compound	space group	functional	volume [Å³/atom]	observed
Sc2ON	#123	r2SCAN meta-GGA	11.1	-
ErSeI	#59	vdW-DF-cx	33.6	-
RbAlTiO4	P21	r2SCAN meta-GGA	18.5	-
NaTaS3	#62	r2SCAN meta-GGA	20.1	-
ScAuGe	#186	r2SCAN meta-GGA	18.6	volume 18.34 Å³/atom (diffraction)
Na3VOS3	#160	r2SCAN+rVV10	19.5	Na3VOS3 (Cmc21): volume 21.35 Å³/atom (diffraction)
SrCdBi2	#139	r2SCAN meta-GGA	31.8	-
K2Be2TeS4	#12	r2SCAN meta-GGA	23.8	-
MgCdSn2P4	I-42m	r2SCAN meta-GGA	25.2	-
thortveitite-type Sc2Si2O7	-	r2SCAN+rVV10	11.4	volume 11.47 Å³/atom (diffraction)
KLiZn3O4	#8	HSE06 hybrid DFT	12.4	-
TlZnMoO4(OH)	#33	r2SCAN+rVV10	14.3	-
ZrPtP	#187	r2SCAN meta-GGA	17.0	-
Ge3As2Te3	R3m	r2SCAN meta-GGA	26.8	-
layered LiRhO2	-	r2SCAN meta-GGA	9.4	-
Sr2GaSiC6	#187	DFT (PBEsol)	14.9	-
Sc2H2S	#194	r2SCAN meta-GGA	12.5	-
Bi4Ga2Se9	#12	r2SCAN+rVV10	28.7	-
HfWSi	#189	r2SCAN meta-GGA	16.4	-
CaB4O7	#31	r2SCAN meta-GGA	8.1	-
SrRu2O6	P-31m	r2SCAN meta-GGA	13.8	-
NaSrP	#189	HSE06 hybrid DFT	25.3	-
YTc2Si2	#139	r2SCAN meta-GGA	17.1	-
SrAlSiH	#156	HSE06 hybrid DFT	19.0	-